Compound  Space group  System  Theory  Remark  Result  expt.
SnPb4S5  C2/m, No. 12  (0 1 0) face, 8.3 Å thick  GGA-PBEsol  -  VBM depth below vacuum 4.4 eV  -
Cs2HfBrI5  I4mm  neutral Hf interstitial, 36-atom cell, from the pure elements  r²SCAN  -  formation enthalpy 3.5 eV  -
trigonal BaSi2  P-3m1, No. 164  neutral vacancy on the Ba sublattice (V(Ba)), 27-atom host supercell  r²SCAN  -  density of states within about 0.4 eV of the Fermi energy 0.353 states/eV per atom  -
FrOsF6  R-3  (11-20) surface, 12.1 Å film  r2SCAN+D3(BJ)-ATM  -  conduction band minimum below the vacuum level 5.3 eV  -
AuCuRu4Sc6  I4/mmm, No. 139  -  LDA  doubtful: it includes the strain energy of another functional's geometry  heat of formation -0.6 eV/atom  -
half-Heusler MgLiN  -  -  sX-LDA  -  calculated energy gap 3.2 eV  MgLiN (alloy, Fm-3m): band gap 3.2 eV (photoacoustic spectroscopy)
AuAg3Pd20  I4/mmm, No. 139  -  HSE06  doubtful: it includes the strain energy of another functional's geometry  enthalpy of mixing ΔH_mix from the P4/mmm end members Pd5Au and Pd5Ag -2.543 meV per atom  -
Pt3Ti4Ta  Cmmm, No. 65  -  GGA-PBEsol  -  density of states within about 0.4 eV of the Fermi energy 1.199 states/eV per atom; enthalpy of mixing ΔH_mix from the Cmmm end members Ta5Pt3 and Ti5Pt3 2.788 meV per atom  -
AlV2Ti2N3  P63/mmc, No. 194  S dopant on a N site (S(N)) (next to 6 Ti), 5.56% S doping  r²SCAN  -  a-axis lattice constant 2.964 Å; unit cell dimension c 22.94 Å; mean distance between the dopant and its 6 nearest neighbours 2.330 Å; change in average atomic volume 2.401 %  -
SnNbBa2O6  Fm-3m, No. 225  -  MS2  doubtful: it includes the strain energy of another functional's geometry  heat of formation -2.6 eV/atom  -
BeLiAs  P63mc, No. 186  -  r2SCAN+D4  -  average electron effective mass 0.40 m_0  -
IrMn2N  P-6m2, No. 187  (11-20) face, 6.6 Å thick  r²SCAN  doubtful: the cells may be in different spin or electronic states, so their differences needn't come from the stated change  density of states within about 0.2 eV of the Fermi energy 0.552 states/eV per atom; spin polarization ratio near the Fermi energy 33.29 %  -